First-principles data

We ran DFT-r2SCAN on MgTe in P63mc (at 1.5 GPa) and found that its conduction-band effective mass is 0.20 m0. When monoclinic TiTa₂NbN₄ in P2/m (at 6 GPa) is calculated with DFT-PBE, the volume per atom is 10 Å^3/atom. We ran DFT-PBEsol on a two-dimensional crystal of rubidium fluoride and found that its conduction band minimum below the vacuum level is 0.8 eV. We ran EAM (force field) on rhombohedral Ag₃Cu₃Al₂ in R3̄m (biaxial ε_∥ = -3.6%, (0001) plane) and found that its volume per atom is 15 Å^3/atom. When Co2Ni3Si10 in I4/mmm (-4.5% biaxial strain in the (001) plane) is calculated with DFT-PBE, the density of states within about 0.4 eV of the Fermi energy is 0.217 states/eV per atom. When BaTiO3 in Amm2 is calculated with DFT-PBEsol, the maximum distance from Ti to its first-shell neighbors is 2.166 Å. When rhombohedral bismuth iron oxide is calculated with CHGNet 0.3.0 (machine-learned potential), the volume per atom is 13 Å^3/atom. Measurements on it find a volume of 12.36 Å³/atom (296 K, diffraction). We ran DFT-PBE on rhombohedral ScGa₃B₄O₁₂ in R32 and found that its density ρ is 4.203 g cm⁻³, its average nearest-neighbor distance is 1.514 Å, its unit cell dimension a is 9.478 Å, its unit cell dimension c is 7.455 Å and its average Sc-site bond length (6 nearest neighbors) is 2.269 Å. When orthorhombic monostrontium ruthenate in Imma is calculated with DFT-PBEsol, the magnetic moment per atom is 0.4 μB per atom. Measurements on SrRuO3 (Pnma) find a net moment of 0.324 μB/atom (roughly, extrapolated to 0 K, by SQUID magnetometry, on a single crystal). When trigonal In₂PSb in P3m1 is calculated with optB88-vdW (remark: without LO-TO splitting), the top zone-centre optical mode is 280 cm⁻¹. When monoclinic Ta₄Co₆RhCu in Cm (at 3 GPa) is calculated with DFT-PBEsol, the maximum distance from Ta to its first-shell neighbors is 2.946 Å and the ΔV/V_0 is -1.107 %. When trigonal BaK₂S₂ in P3̄m1 is calculated with DFT (LDA), the lowest Γ-point phonon frequency excluding acoustic modes (imaginary reported as negative) is 93.53 cm⁻¹.